First-principles data

crystal, space group, system, functional, remark, result, experimental value
VMoS2Se2, P-6m2, -, rVV10, -, elastic stiffness constant C13 16.40 GPa; elastic stiffness constant C33 50.11 GPa; elastic stiffness constant C44 11.70 GPa; largest local magnetic moment (spin contribution) 0.766 μB; ν_VRH 0.257, -
Sn3CdPb2Te6, C2/m, -, DFT-PBEsol, -, B0 47 GPa, -
Rb3SeF, Pm-3m, -, DFT-HSE06, -, mean atomic volume 31.7 A^3/atom, -
PdV2C, R3m, -, DFT-r2SCAN, -, volumetric mass density 7.803 g cm⁻³; mean nearest-neighbour distance 2.176 angstrom; unit-cell edge length a 2.882 angstrom; lattice parameter c 19.55 angstrom; Pd-site bond length averaged over the 12 nearest neighbours 2.800 angstrom, -
B2 GaCo, Pm-3m, -, TM, -, electronic density of states near the Fermi level (within about 0.2 eV) 0.651 states/eV per atom; Fermi-surface average of vF 2.445 10⁵ m/s, -
RhIrMnTa, Pmmm, -, DFT-HSE06, doubtful: it relaxed to a cell whose proportions differ from the given one's by over 8%, net magnetic moment μ 0.99 μB/atom, -
Ga2LiRbS4, I-4, +2% isotropic strain within the (100) plane, DD-RSH-CAM, -, calculated VBM–CBM gap 4.23 eV, -
Cu3CdO4, R3m, -, PBEsol+DMFT, -, largest local d moment surviving at long times in the paramagnet 0.941 μB; largest instantaneous d-shell moment m_inst 0.976 μB, -
CuSi, Pm-3m, -, rSCAN, -, mean atomic volume 13.3 A^3/atom, -
Cu3O, P-31m, at 6 gigapascals, SevenNet-l3i5 (machine-learned potential), doubtful: it relaxed to a cell whose proportions differ from the given one's by over 8%, mean atomic volume 10.5 A^3/atom, -
Cd3ZnSe3Te, Cm, +1.5% uniaxial strain along [100], DFT (LDA), doubtful: the gap is so narrow that the bands may be crossed or inverted, calculated VBM–CBM gap 0.14 eV, -
xenotime yttrium orthophosphate, -, -, DFT-r2SCAN, without LO-TO splitting, top zone-centre optical mode 1058 cm-1, "highest zone-centre phonon = 1056 cm⁻¹ (295 K, micro-Raman)"